{"formula": "Ga3In2P4Sb", "sg": "R3m", "xc": "r²SCAN+rVV10", "remark": "doubtful: it includes the strain energy of another functional's geometry", "E_form [eV per atom]": -0.32}
{"formula": "Pd3FeB4", "sg": "Pmm2", "case": "spins up-up-down", "xc": "LDA", "maximum site-projected spin moment [μB]": 1.023}
{"formula": "BaRh2Sn", "sg": "P63/mmc", "xc": "PBEsol+DMFT", "maximum PM-phase persistent d-shell moment [μB]": 0.074, "maximum instantaneous local moment of a d shell [μB]": 1.103, "quasiparticle mass renormalisation": 1.155}
{"formula": "RbCdBiBr6", "sg": "P312", "case": "on the lattice of CsCdBiBr6", "xc": "DD-RSH-CAM", "calculated energy gap [eV]": 5.60}
{"formula": "Sc2Ni6B", "sg": "Fm-3m", "case": "+2.4% uniaxial strain along [110], other dimensions held", "xc": "HSE12s", "electronic DOS in a window of about ±0.2 eV centered on the Fermi energy [states/eV per atom]": 0.523, "energy relative to the unstrained structure [meV atom⁻¹]": 1.074, "axial stress under uniaxial loading (tensile positive) [GPa]": 2.725}
{"formula": "CuO", "sg": "P42/mmc", "case": "+3% shear strain between [001] and [100]", "xc": "PBEsol+DMFT", "maximum PM-phase persistent d-shell moment [μB]": 0.832, "maximum instantaneous local moment of a d shell [μB]": 0.937}
{"formula": "In3GaP3As", "sg": "Pm", "xc": "PBEsol+D3", "calculated energy gap [eV]": 0.26}
{"formula": "Cs2AgBiCl6 double perovskite", "sg": "Fm-3m", "case": "-1.5% biaxial strain in the (001) plane", "xc": "PBEsol", "average electron effective mass [mₑ]": 0.37}
{"formula": "CsUF6", "sg": "R-3", "xc": "PBEsol", "volume per atom [Å3/atom]": 19.9, "observed": "volume = 19.58 Å³/atom (diffraction)"}
{"formula": "trirutile TiLi2F6", "xc": "PBEsol", "volume per atom [Å3/atom]": 10.6, "observed": "volume = 10.64 Å³/atom (diffraction)"}
{"formula": "Ni3PdPtFe5", "sg": "P4mm", "xc": "PBEsol", "magnetic moment per atom [μB per atom]": 1.61}
{"formula": "Pb3GeTeSSe2", "sg": "C2/m", "xc": "PBEsol", "remark": "doubtful: the gap is so narrow that the bands may be inverted", "hole effective mass (harmonic mean over directions) [mₑ]": 0.105}
{"formula": "Ca3BaSe4", "sg": "I4/mmm", "xc": "EV93", "hole effective mass (harmonic mean over directions) [mₑ]": 0.511}
{"formula": "CoFeSc", "sg": "Imma", "xc": "GAM", "magnetic moment per atom [μB per atom]": 1.06}
{"formula": "Fe3Pt2Pd5", "sg": "P4/mmm", "case": "on the lattice of Fe3Pt2Ni5", "xc": "r²SCAN", "remark": "doubtful", "electronic DOS in a window of about ±0.2 eV centered on the Fermi energy [states/eV per atom]": 0.620}
{"formula": "BiAgNa2S4", "sg": "P4/n", "case": "P-4 order with 33% unlike pairs", "xc": "AM05", "remark": "doubtful: it includes the strain energy of another functional's geometry", "ΔE vs. I-4 order [meV atom⁻¹]": -32.91}
{"formula": "TiHf2Se6", "sg": "C2/m", "case": "-0.5% uniaxial strain along [010]", "xc": "HSE06+D3", "calculated energy gap [eV]": 0.65}
{"formula": "C14H18Br2N2Pd", "sg": "P-1", "case": "at 2 GPa", "xc": "rVV10", "remark": "doubtful", "average electron effective mass [mₑ]": 4.83}
{"formula": "WN", "sg": "P63mc", "xc": "r²SCAN", "volume per atom [Å3/atom]": 10.2, "observed": "WN (P-6m2): volume = 10.23 Å³/atom (diffraction)"}
{"formula": "Au3V", "sg": "I4/mmm", "xc": "r²SCAN", "remark": "not the ground state", "magnetic moment per atom [μB per atom]": 0.66}
{"formula": "C18H8N4O2", "sg": "P21/c", "xc": "r²SCAN+D3(BJ)", "distance from hydrogen to the furthest atom in its first coordination sphere [Å]": 1.083}
{"formula": "PdNbSi", "sg": "Pnma", "case": "-1% uniaxial strain along [100]", "xc": "PBEsol+DMFT", "maximum PM-phase persistent d-shell moment [μB]": 0.129, "maximum instantaneous local moment of a d shell [μB]": 1.746, "quasiparticle mass renormalisation": 1.102}
{"formula": "CuUCsSe3", "sg": "Cmcm", "case": "+1.5% biaxial strain in the (100) plane", "xc": "LDA", "volume per atom [Å3/atom]": 27.4, "observed": "unstrained CuUCsSe3 (Cmcm): volume = 29.22 Å³/atom (153 K, diffraction)"}
{"formula": "CH4N2Se", "sg": "Pmc21", "xc": "HSE06+D3", "calculated energy gap [eV]": 4.03}